Computed values

Compound  Symmetry  System  experiment  Theory  Remark  Result
SnPb intermetallic  No. 123  1 + 1 superlattice  -  PBEsol  doubtful: the k-mesh, or the interpolation on it, may be too coarse  density of states within about 0.4 eV of the Fermi level 0.483 states/eV per atom
InGa3As2P2  No. 6  2 + 2 superlattice  -  HSE06@PBE  -  computed band gap 1.52 eV
GaAlSb2 (gallium aluminum antimonide)  No. 115  -  -  PBE  -  energy of formation -0.16 eV/atom
GeO2 (germanium dioxide)  No. 141  -  GeO2 (P42/mnm): static permittivity = 14.5 (single crystal, in the basal plane, infrared reflectance)  PBEsol  -  static permittivity 11.7
2H-WSe2  P63/mmc  -  static permittivity = 9 (along c)  r²SCAN+D3(BJ)  -  static permittivity 12.0
Na6BiP (sodium bismuth phosphide)  No. 187  1 + 1 superlattice  -  r²SCAN+D3(BJ)  -  hole mass (harmonic mean over directions) 0.202 m_e
K2TaNbO6  R3m  -  -  SevenNet-l3i5 (machine-learned potential)  -  energy of formation -2.56 eV/atom
CaC2-type barium peroxide  -  -  -  HSE06@PBE  -  computed band gap 3.89 eV
GaSe (gallium selenide)  -  two-dimensional crystal, two layers, parallel, Se over Ga  -  LDA  -  ionization energy 5.49 eV
Co2AuZn intermetallic  No. 12  -  -  SCAN  -  density of states within about 0.4 eV of the Fermi level 0.583 states/eV per atom; spin polarisation near the Fermi level -53.23 %; largest spin moment on one atom 1.863 μB
NbSe2 (niobium diselenide)  -  two-dimensional crystal  -  LDA  -  work function 5.77 eV
InAlN2 (indium aluminum nitride)  No. 8  -  Al0.5In0.5N (alloy, wurtzite, P63mc): optical gap = 2.56 eV (film, sputtered on sapphire, degenerate n-type 10^20-10^21 cm-3, Burstein-Moss shifted)  rSCAN  -  computed band gap 1.65 eV
TaV intermetallic  No. 65  3 + 3 superlattice  -  PBE  -  volume 16.0 Å³/atom
Pb2FeSe2Te  No. 156  -  -  PBEsol  -  density of states within about 0.4 eV of the Fermi level 0.761 states/eV per atom; spin polarisation near the Fermi level -54.76 %; largest spin moment on one atom 3.141 μB
MoTe2 (molybdenum ditelluride)  -  two-dimensional crystal, two layers, turned 180°, Te over Mo  -  r2SCAN  -  ionization energy 4.95 eV
CoNiSi2  Pmm2  -  -  PBE  -  net moment 0.09 μB/atom